First-principles data

Crystal & Space group & Method & Result & lab value \\
\hline
LaPd2Sn2 & P4/nmm & r²SCAN & spectral width of the hyperbolic regime 0.00 eV; average interband contribution to Im(ε) in the 800–2500 nm range 27 & - \\
Ba8Bi4OF2 & I4/mmm & r2SCAN+rVV10 & occupation n_2p per O atom 5.3; VBM-referenced center of mass of the occupied O 2p partial DOS -2.84 eV; occupation n_2p per F atom 5.7; VBM-referenced center of mass of the occupied F 2p partial DOS -6.73 eV & - \\
Zn$_{2}$Y$_{3}$Si$_{4}$ & No. 12 & r²SCAN & shortest Zn–Si distance 2.33 Å; shortest Y–Si distance 3.04 Å & - \\
Ba(H2PO2)2 & Ccce & r2SCAN+rVV10 & mean Bader effective charge Q$_{B}$ of Ba 1.70 e; mean Bader effective charge Q$_{B}$ of H -0.59 e; mean Bader effective charge Q$_{B}$ of P 3.43 e; mean Bader effective charge Q$_{B}$ of O -1.55 e & - \\
BiF$_{4}$ & No. 141 & HSE & theoretical energy gap 0.0 eV & - \\
Cu$_{2}$RaS$_{2}$ & No. 139 & r2SCAN + spin-orbit coupling & valence-band spin-splitting energy 0.00 meV; valence-band spin-splitting coefficient α 0.00 eV Å; conduction-band spin splitting 0.00 meV; conduction-band spin-splitting constant α 0.00 eV Å & - \\
MnGe2O6 & P42/mnm & r2SCAN+U & G 144 GPa; modulus of elasticity in tension 363 GPa; Poisson's ratio (μ) 0.26; calculated density 5.87 g cm⁻³; hydrostatic bulk modulus 247 GPa; universal anisotropic index 1.3 & - \\
C$_{10}$H$_{10}$CuN$_{6}$O$_{6}$ & No. 2 & r2SCAN+rVV10 & shortest C–H distance 1.08 Å; shortest O–N distance 1.22 Å; shortest C–N distance 1.33 Å; shortest Cu–N distance 1.99 Å & - \\
Na$_{2}$B$_{29}$ & No. 44 & r²SCAN & volume per atom 8 Å³/atom & Na2B29 (Cm): volume = 8.24 Å³/atom (diffraction) \\
WFeO$_{4}$ & No. 65 & HSE & theoretical smallest valence-to-conduction band separation at the same k-point 1.01 eV & - \\
C$_{12}$H$_{8}$Br$_{2}$N$_{2}$O$_{2}$Ru & No. 7 & r2SCAN+rVV10 & hole mass parallel to the c-axis 1.9 mₑ; m$_{h}$* along b 6.2 mₑ & - \\
IrRu$_{2}$V & No. 1 & r²SCAN & DOS at E$_{F}$ 0.73 per eV per atom & - \\